Calculated properties

- Ca2Sb2O7 in C2/m: MACE-MPA-0+D3(BJ) (machine-learned potential) lowest optical-branch frequency at the BZ center (negative for an imaginary mode) 68.97 cm-1
- CuInSnS4 in I-4: optB88-vdW lowest optical-branch frequency at the BZ center (negative for an imaginary mode) 77.65 cm-1
- Pt6MgAl in Fm-3m: PET-OMat-S (machine-learned potential) lowest optical-branch frequency at the BZ center (negative for an imaginary mode) 24.78 cm-1
- wurtzite ZnS in P63mc, +4.5% shear strain between [1-100] and [0001]: Stillinger-Weber (force field) lowest optical-branch frequency at the BZ center (negative for an imaginary mode) 91.03 cm-1
- chalcopyrite ZnGeAs2: hybrid DFT (HSE06) lowest optical-branch frequency at the BZ center (negative for an imaginary mode) 74.19 cm-1
- NaSrIrH6 in F-43m, #216: DFT (LDA) lowest optical-branch frequency at the BZ center (negative for an imaginary mode) 142.2 cm-1
- Ba2MgCd3Ge4 in C222, +1% biaxial strain in the (001) plane, other dimensions held: DFT (r2SCAN) lowest optical-branch frequency at the BZ center (negative for an imaginary mode) 39.99 cm-1
- Fr2CuAgTiS4 in C222, +1% uniaxial strain along [010]: DFT (PBEsol) lowest optical-branch frequency at the BZ center (negative for an imaginary mode) 21.87 cm-1, ε∞ (isotropic average) 5.598, n_avg (long-wavelength limit, mean over directions) 2.366
- Sn2GeSi in P-4m2: DFT (PBEsol) lowest optical-branch frequency at the BZ center (negative for an imaginary mode) 55.13 cm-1
- AgZn2GaTe4 in I-42m: PET-OMat-S (machine-learned potential) lowest optical-branch frequency at the BZ center (negative for an imaginary mode) 37.43 cm-1, average lattice thermal conductivity at room temperature 3.478 W/mK, in-plane (⊥ c) lattice thermal conductivity at room temperature 3.562 W/mK, c-axis κ_lat at room temperature 3.310 W/mK, average κL at room temperature (isotopically pure) 3.513 W/mK
- SrAlGaB2O7 in R3, #146, (0001) in-plane biaxial strain of +3%, no out-of-plane cell relaxation: MACE-MPA-0 (machine-learned potential) lowest optical-branch frequency at the BZ center (negative for an imaginary mode) 59.95 cm-1
- Sc2PtPd in Fm-3m: DFT (PBEsol) lowest optical-branch frequency at the BZ center (negative for an imaginary mode) 69.33 cm-1, λep 0.494, 300 K electron mean free path 5.910 nm
- BaCoNiAs2 in I-4m2, on the lattice of BaCoNiP2: DFT (r2SCAN) lowest optical-branch frequency at the BZ center (negative for an imaginary mode) 113.4 cm-1
- Sr2AlO3H in I4mm, #107, -1.5% (110) biaxial strain: DFT (PBEsol) lowest optical-branch frequency at the BZ center (negative for an imaginary mode) 129.3 cm-1, ε∞ (isotropic average) 3.911, n_avg (long-wavelength limit, mean over directions) 1.978
- Zr5Ga in Cmmm: DFT (r2SCAN) lowest optical-branch frequency at the BZ center (negative for an imaginary mode) 94.17 cm-1
- Al5N2P3 in R3m, #160: PET-OMat-S (machine-learned potential) lowest optical-branch frequency at the BZ center (negative for an imaginary mode) 72.30 cm-1
- AgIn2AsS2 in I-4m2, #119: hybrid DFT (HSE06) lowest optical-branch frequency at the BZ center (negative for an imaginary mode) 42.14 cm-1
- SnPt2S4Se2 in P3m1, #156, +1.5% uniaxial strain parallel to [1-100]: r2SCAN+D3(BJ) lowest optical-branch frequency at the BZ center (negative for an imaginary mode) 23.90 cm-1
- Rb2Cu2HfS4 in C222, +3% uniaxial strain along [001], other dimensions held: hybrid DFT (HSE06) lowest optical-branch frequency at the BZ center (negative for an imaginary mode) 38.34 cm-1
- kesterite Cu2ZnSnSe4 in I-4, -1% biaxial strain in the (001) plane: DFT (r2SCAN) lowest optical-branch frequency at the BZ center (negative for an imaginary mode) 60.75 cm-1, average lattice thermal conductivity at room temperature 7.520 W/mK, in-plane (⊥ c) lattice thermal conductivity at room temperature 7.437 W/mK, c-axis κ_lat at room temperature 7.685 W/mK, average κL at room temperature (isotopically pure) 7.600 W/mK; vs experiment: Cu2ZnSnSe4 (I-4): thermal conductivity 3.75 W/(m K) (at slightly above 300 K, on a pressed powder); unstrained Cu2ZnSnSe4 (I-4): thermal conductivity 3.2 W/(m K)
- Mg3AsCl3 in Pm-3m, #221: N12 lowest optical-branch frequency at the BZ center (negative for an imaginary mode) 44.41 cm-1, ε∞ (isotropic average) 4.586, n_avg (long-wavelength limit, mean over directions) 2.142, signed birefringence (nε − nω) 0.000
- Na2CuAs in Cmcm, -1% uniaxial strain along [001]: DFT (r2SCAN) lowest optical-branch frequency at the BZ center (negative for an imaginary mode) 97.22 cm-1
- rhombohedral perovskite LaAlO3, -1.5% (0001) biaxial strain: DFT (r2SCAN) lowest optical-branch frequency at the BZ center (negative for an imaginary mode) -58.45 cm-1, ε∞ (isotropic average) 4.424, n_avg (long-wavelength limit, mean over directions) 2.103, signed birefringence (nε − nω) -0.007; vs experiment: unstrained LaAlO3 (R-3c): refractive index 2 (at 1240 nm, spectroscopic ellipsometry); unstrained LaAlO3 (perovskite, R-3c): electronic permittivity 4.51 (single crystal, FTIR reflectivity with factorized TO-LO fit)
- CsKCa2P2 in P4mm: DFT (PBEsol) lowest optical-branch frequency at the BZ center (negative for an imaginary mode) 49.91 cm-1, ε∞ (isotropic average) 5.834, n_avg (long-wavelength limit, mean over directions) 2.415
- LiTaRuGe in F-43m, #216: DFT (PBEsol) lowest optical-branch frequency at the BZ center (negative for an imaginary mode) 175.9 cm-1, ε∞ (isotropic average) 21.55, n_avg (long-wavelength limit, mean over directions) 4.642, signed birefringence (nε − nω) 0.000
- ZnMnSn in P4/nmm: PET-OMat-S (machine-learned potential) (remark: not the ground state) lowest optical-branch frequency at the BZ center (negative for an imaginary mode) 77.72 cm-1
- YZrCu2Al2 in P-6m2, on the lattice of YZrCu2Ga2: PET-MAD-S 1.6 (machine-learned potential) lowest optical-branch frequency at the BZ center (negative for an imaginary mode) 119.8 cm-1
- InB4NAs4 in R3m, #160, -2.4% (10-10) biaxial strain: DFT (r2SCAN) lowest optical-branch frequency at the BZ center (negative for an imaginary mode) 63.69 cm-1
- BiNbO4 in Cmc21, #36, -1% (001) biaxial strain: DFT (PBEsol) lowest optical-branch frequency at the BZ center (negative for an imaginary mode) 25.55 cm-1, ε∞ (isotropic average) 6.581, n_avg (long-wavelength limit, mean over directions) 2.565
- BaSrSbF in P4/nmm, #129: DFT (PBEsol) lowest optical-branch frequency at the BZ center (negative for an imaginary mode) 33.52 cm-1
- Cu2HgSnS2Se2 in Fmm2: DFT (PBEsol) lowest optical-branch frequency at the BZ center (negative for an imaginary mode) 37.27 cm-1, average lattice thermal conductivity at room temperature 2.155 W/mK, average κL at room temperature (isotopically pure) 2.167 W/mK
- BaSr2Zn in P4/mmm, #123: DFT (PBEsol) lowest optical-branch frequency at the BZ center (negative for an imaginary mode) 36.92 cm-1